| compound | symmetry | system | method | remark | result | experimental value |
|---|---|---|---|---|---|---|
| Sn2Si3Ge3 | Pm | +2% axial strain along [001] at fixed cross-section | SevenNet-0 (machine-learned potential) | - | lowest optical phonon at the zone centre (negative if imaginary) 50.08 cm⁻¹ | - |
| HfRuFeAl | F-43m | - | r²SCAN | - | net magnetic moment 0.2 μB per atom | - |
| ZrTi2RuN4 (zirconium titanium ruthenium nitride) | R3m | - | HSE | - | calculated band gap 0.0 eV | - |
| Rb4MgP2 (rubidium magnesium phosphide) | R-3m | - | GGA-PBEsol | - | volume 40 Å³ per atom | - |
| Rb2MnCl4Br2 | I4/mmm | - | PBEsol+U | - | net magnetic moment 0.3 μB per atom | - |
| GaAl3P3Sb | Pmm2 | - | GGA-PBEsol | without LO-TO splitting | highest zone-center phonon frequency 433 cm⁻¹ | - |
| SnPbGe2Si2 | P-1 | - | GGA-PBEsol | - | transverse speed of sound in a polycrystal 2.394 km/s; elastic Debye temperature 267.4 K | - |
| Sn5Ge4Si3 | P3m1 | - | GGA-PBEsol | - | formation energy 0.1 eV per atom | - |
| CsYZnSe3 (cesium yttrium zinc selenide) | Cmcm | - | GGA-PBEsol | - | volume 29 Å³ per atom | volume 29.82 Å³/atom (153 K, diffraction) |
| HfSiO4 | I-4m2 | - | GGA-PBEsol | - | lowest optical phonon at the zone centre (negative if imaginary) 149.4 cm⁻¹; mean lattice thermal conductivity at 300 K 5.913 W/(m K); lattice thermal conductivity across the c axis at 300 K 6.368 W/(m K); lattice thermal conductivity along the c axis at 300 K 5.003 W/(m K); mean lattice thermal conductivity at 300 K with a single isotope of each element 5.921 W/(m K) | HfSiO4 (I41/amd): thermal conductivity 11 W/(m K) (polycrystal, 295 K), thermal conductivity 13.3 W/(m K) (polycrystal, 97.6% dense, 303 K, laser flash and hot disk) |
| LuHTeSe | Pm | in the YHTeSe lattice | r²SCAN+D3(BJ) | - | calculated smallest direct gap 1.833 eV | - |
| Cd2Zn2SSe3 | P3m1 | - | LDA | - | bulk modulus 66 GPa | - |
| CsKPdCl4 (cesium potassium palladium chloride) | Pmmm | (001) in-plane biaxial strain of +1.5% | GGA-PBEsol | - | static dielectric constant 5 | - |
| TiCrSe2 (titanium chromium selenide) | P-31m | - | GGA-PBEsol | doubtful | Poisson's ratio (Hill average) 0.228; longitudinal speed of sound in a polycrystal 4.670 km/s; transverse speed of sound in a polycrystal 2.772 km/s; elastic Debye temperature 357.1 K | - |
| Cu3AsS4 | P-43m | under an applied pressure of 0.5 GPa | HSE | - | lowest optical phonon at the zone centre (negative if imaginary) 67.45 cm⁻¹ | - |
| BaSrAl4O8 (barium strontium aluminum oxide) | P-31m | - | GGA-PBEsol | - | mean electron effective mass 0.39 electron masses | - |
| Sn4SSe3 | R-3m | -2.4% uniaxial strain along [1-100] | GGA-PBEsol | - | lowest optical phonon at the zone centre (negative if imaginary) 34.51 cm⁻¹ | - |
| TiNbTa4 intermetallic | F-43m | - | MACE-MPA-0 (machine-learned potential) | - | volume 19 Å³ per atom | - |
| Ni2Si3 (nickel silicide) | P63/mmc | - | r²SCAN | - | lowest optical phonon at the zone centre (negative if imaginary) 104.5 cm⁻¹ | - |
| Hf6Mo3TlIn2 | Cmmm | - | LDA (VWN) | - | calculated band gap 0.0 eV | - |
| In6P4SbAs | Cm | - | TASK | - | mean electron effective mass 0.08 electron masses | - |
| InAl4P5 (indium aluminum phosphide) | Imm2 | - | GFN1-xTB (tight binding) | - | elastic Debye temperature 409.6 K | - |
| Ba2AlTaO6 (barium aluminum tantalum oxide) | Fm-3m | - | r²SCAN | - | mean electron effective mass 0.93 electron masses | - |
| H5NCl2 | Imm2 | - | PBEsol+D3(BJ) | - | bulk modulus 17 GPa | - |
| CdAs2 (cadmium arsenide) | I4122 | (001) in-plane biaxial strain of -2% | GGA-PBEsol | without LO-TO splitting | highest zone-center phonon frequency 255 cm⁻¹ | - |
| Al2O3 (aluminum oxide) | R3m | in the Ga2O3 lattice | HSE06+BSE | - | refractive index at 589 nm with excitons 1.825 | unstrained Al2O3 (corundum, R-3c): refractive index 1.76 (average value) |
| fluorite-type AuAl2 | - | (001) in-plane biaxial strain of +1.2% | r²SCAN | - | density 7.606 g/cm³; mean distance to the nearest neighbour 2.611 Å; shortest distance from Al to its first shell of neighbours 2.611 Å; longest distance from Al to its first shell of neighbours 2.611 Å; strain normal to the (001) plane -1.450 % | unstrained AuAl2 (fcc, Fm-3m): density 7.71 g/cm³ (X-ray density from lattice constant) |
| Mg2Zn3CdS2Se4 | P1 | (100) in-plane biaxial strain of -3% | GGA-PBEsol | without LO-TO splitting | highest zone-center phonon frequency 370 cm⁻¹ | - |
| KNa2TlBrCl3 | Pm | -1.5% biaxial strain in the (001) plane | CAM-B3LYP | - | calculated band gap 7.1 eV | - |
| Li3Cl2At | Imm2 | (001) in-plane biaxial strain of +2.4% | AM05 | - | volume 25 Å³ per atom | - |
| NaKZnS2 (sodium potassium zinc sulfide) | P3m1 | - | r²SCAN | - | formation energy -0.8 eV per atom | - |
| Al5NAs4 | Imm2 | - | optB86b-vdW | - | calculated band gap 0.0 eV | - |